DFT results

When GaAlPSb (space group R3m) is calculated with DFT-PBEsol, the near-Fermi-level density of states (DOS, window half-width ≈ 0.4 eV) is 0.063 states/eV per atom.
We ran DFT-PBE on Hf_Ti in δ-TiN (substituted fraction x = 1/16) and found that its unit-cell parameter a is 4.272 Å, its doped-site bond distance d_avg, averaged over the 6 nearest neighbours is 2.169 Å and its volume change per atom is 1.651 %.
When vacancy-ordered double perovskite Cs2TeI6(1 1 1) (film thickness 13.4 Å) is calculated with DFT-PBEsol, the E_vac − E_VBM is 5.7 eV.
We ran revTPSS on SnSi3O8 (space group P2/m) (remark: doubtful: it includes the strain energy of another functional's geometry) and found that its formation energy is -2.4 eV atom⁻¹.
When NbCoNiSi2 (space group I-4m2) is calculated with DFT-PBEsol, the net magnetization is 0.1 Bohr magnetons per atom.
When HfZrO4 (space group P-4m2) ((001) biaxial strain, ε∥ = +2.4%) is calculated with DFT-PBE, the unit-cell parameter a is 3.698 Å and the lattice parameter c is 5.217 Å.
We ran r²SCAN+D3(BJ) on Sb_Se in SnSSe (space group P21/m) (substituted fraction x = 1/8) and found that its unit-cell parameter a is 5.896 Å, its cell parameter along the b axis is 3.801 Å, its lattice parameter c is 6.549 Å, its doped-site bond distance d_avg, averaged over the 3 nearest neighbours is 2.904 Å and its volume change per atom is -1.039 %.
When a neutral K vacancy in rock-salt KCl (space group Fm-3m) (32-atom cell, Cl-rich) is calculated with DFT-PBE (remark: doubtful), the formation energy E_f is 1.2 eV.
We ran DFT-PBE on the (0 0 1) facet of gray tin (Sn) (6.6 Å thick hydrogen-passivated film) and found that its E_vac − E_CBM is 4.1 eV.
When Cd_Al (site 1 of 2) in β-AlF3 (substituted fraction x = 1/6) is calculated with SevenNet-l3i5 (machine-learned potential), the substitution energy E_sub is 8.0 eV.
When Bi_As (site 2 of 3) in Ga5AlP3As3 (space group Pm) (substituted fraction x = 1/6) is calculated with DFT-r2SCAN, the substitution energy E_sub is 1.7 eV.
When hexagonal K3Sb(0001) (film thickness 5.3 Å) is calculated with DFT (LDA), the E_vac − E_VBM is 2.5 eV. Experimentally, K3Sb (phase not stated) has an ionisation energy of 2.6 eV (film, effective photoemission threshold of photocathode).
When hexagonal CdS(10-10) (film thickness 18.2 Å) is calculated with SCAN, the E_vac − E_CBM is 4.6 eV. Measurements on CdS (P63mc) find an electron affinity of 432 kJ/mol (300 K).
When TiGe3O8 (space group P3m1) is calculated with rigid-ion Morse (force field), the volume per atom is 21 A^3/atom.
When H2ZnO2 (space group P-3m1) is calculated with PET-MAD-S 1.6+D3(BJ) (machine-learned potential), the volume per atom is 8 A^3/atom. In the lab, H2ZnO2 (P212121) shows a volume of 10.69 Å³/atom (diffraction).
We ran DFT-PBEsol on Hg_Al (next to 6 Al and 6 Nb) in Ti3Nb3Al2C4 (space group P3m1) (25% Hg doping) and found that its unit-cell parameter a is 3.107 Å, its lattice parameter c is 18.70 Å, its doped-site bond distance d_avg, averaged over the 12 nearest neighbours is 3.062 Å and its volume change per atom is 1.490 %.
When Pb_Ga in InGaPAs (space group P-4m2) ((001) biaxial strain ε∥ = +1.5% (ordered-cell indexing), 1 of 8 sublattice sites) is calculated with PBEsol+D3, the calculated E_gap (HOMO-LUMO) is 0.000 eV.
When MgZr(11-20) (space group R-3m) (film thickness 10.6 Å) is calculated with DFT-PBEsol, the electron work function is 3.5 eV.
We ran MACE-MPA-0 (machine-learned potential) on Fe2Mn(0001) (space group P-3m1) (film thickness 11.9 Å) (remark: not the ground state) and found that its surface energy per unit area is 2.8 J/m².
We ran DFT-r2SCAN on Hf6O (space group P-31c) and found that its formation energy is -0.9 eV atom⁻¹.
When Ni2CuZn (space group Fm-3m) is calculated with DFT-PBEsol (remark: doubtful), the near-Fermi-level density of states (DOS, window half-width ≈ 0.2 eV) is 0.281 states/eV per atom.
When V_Al^× (site 1 of 4) in GaAl2N3 (space group P3m1) (supercell of 48 atoms) is calculated with DFT-PBEsol, the average displacement of first-nearest-neighbor atoms away from the defect site is 0.215 Å and the maximum atomic displacement in the host lattice is 0.245 Å.
We ran DFT-PBE on a nanosheet of TaMoS4 (space group Pmmn) (layer count 1) and found that its electron work function is 5.9 eV.
We ran DFT-PBEsol on Co2NiGe(1 1 0) (space group Fm-3m) (film thickness 7.9 Å) and found that its net magnetization is 0.6 Bohr magnetons per atom.
When CoRu(11-20) (space group R-3m) (film thickness 6.4 Å) is calculated with DFT (LDA), the near-Fermi-level density of states (DOS, window half-width ≈ 0.2 eV) is 1.556 states/eV per atom, the spin polarization P close to the Fermi level is -9.19 % and the largest atomic spin magnetic moment is 1.352 Bohr magnetons.
When FeAlF5(1 0 0) (space group Immm) (film thickness 5.4 Å) is calculated with DFT-PBEsol, the surface energy per unit area is 0.8 J/m².
When Ga_i^× in InGaSSe (space group P-6m2) (supercell of 32 atoms) is calculated with PBE+D3(BJ), the maximum atomic displacement in the host lattice is 0.179 Å.
When NbTiO4(0 1 0) (space group Cmmm) (film thickness 3.4 Å) is calculated with DFT-PBE, the surface energy per unit area is 0.9 J/m².
When Br_i^× in Sr2H2ClBr (space group P4mm) (supercell of 24 atoms) is calculated with PBE+D3(BJ) (remark: doubtful), the M_tot per cell is 0.000 Bohr magnetons and the largest atomic spin magnetic moment is 0.000 Bohr magnetons.
When the (11-20) surface of B2NP (space group R3m) (5.8 Å film) is calculated with DFT (LDA), the mean nearest-neighbour distance is 1.563 Å, the distance between the top and bottom atomic planes of the slab is 5.417 Å and the minimum nearest-neighbour distance is 1.425 Å.
We ran DFT-PBEsol on Ge4S2SeTe (space group Cm) and found that its K0 is 47 GPa.
When Sb_Ga^× (site 1 of 2) in Ga2Al3Sb5 (space group R3m) (supercell of 30 atoms) is calculated with PBE+D3(BJ) (remark: doubtful), the M_tot per cell is 0.213 Bohr magnetons and the largest atomic spin magnetic moment is 0.067 Bohr magnetons.